ZrTa2Mo3C6 [#10], (001) plane strained biaxially by +2.4%
functional: GGA-PBEsol
longest distance from C to its first shell of neighbours: 2.300 Å
strain normal to the (001) plane: -1.890 %

CoAg [#187], uniaxial strain ε = -3.6% along [1-100]
functional: GGA-PBE
magnetic moment: 0.86 μB/atom

KI [#225], under 1.5 GPa
functional: r2SCAN+D3(BJ)
volume: 39.4 Å³/atom
experiment: KI (Fm-3m) at ambient pressure: volume = 44.09 Å³/atom (diffraction)

SiGe [#8], (001)-plane biaxial strain: +3%, cell clamped out of plane
functional: GFN1-xTB (tight binding)
remark: doubtful: the gap is so narrow that the bands may be inverted
hole mass (harmonic mean over directions): 0.170 m_e

Sn4S3Se, 2D form, in-plane εxx = εyy = +0.75%
functional: GGA-PBEsol
energy relative to the unstrained cell: 0.770 meV/atom
mean in-plane stress, positive in tension: 0.806 N/m

Ca2ScNbO6 [#123], under 1.5 GPa
functional: GGA-PBEsol
volume: 12.6 Å³/atom

Sn3Ge3Si6N16 [P1]
functional: r²SCAN
electron effective mass: 0.34 m_e

CuAu-ordered InAlAs2 [P-4m2]
functional: PET-OMat-S (machine-learned potential)
elastic constant C44: 40.55 GPa
Poisson's ratio (Hill average): 0.268
Vickers hardness (empirical estimate): 4.723 GPa
longitudinal speed of sound in a polycrystal: 4.638 km/s
transverse speed of sound in a polycrystal: 2.610 km/s
elastic Debye temperature: 290.5 K

Sc2MnO3S [#187]
functional: GGA-PBE
density of states within about 0.2 eV of the Fermi level: 0.225 states/eV per atom
spin polarisation near the Fermi level: -56.91 %
largest spin moment on one atom: 4.602 μB

Cd3Be3SSe5 [P3m1]
functional: HSE
calculated smallest direct gap: 2.107 eV

LuFeO3 [P63cm]
functional: GGA-PBE
remark: doubtful
density of states within about 0.4 eV of the Fermi level: 0.512 states/eV per atom
spin polarisation near the Fermi level: -7.71 %

L12 YAl3
functional: rSCAN
remark: doubtful: it includes the strain energy of another functional's geometry
formation energy: -0.47 eV/atom
experiment: YAl3 (P63/mmc): formation enthalpy = -0.4809 eV/atom (Calvet calorimetry)

K3Sb [P63/mmc], +1% biaxial strain in the (0001) plane
functional: SevenNet-l3i5 (machine-learned potential)
energy relative to the unstrained cell: 0.879 meV/atom
mean in-plane stress, positive in tension: 0.316 GPa

Ga5AlP3As3 [#8]
functional: GGA-PBEsol
hole mass (harmonic mean over directions): 0.171 m_e

Al2SeS [#187], (0001) plane strained biaxially by +1.5%
functional: revPBE+D3(BJ)
volume: 22.3 Å³/atom

Pb4Cd4S7Se [Cm]
functional: GGA-PBEsol
electron effective mass: 0.70 m_e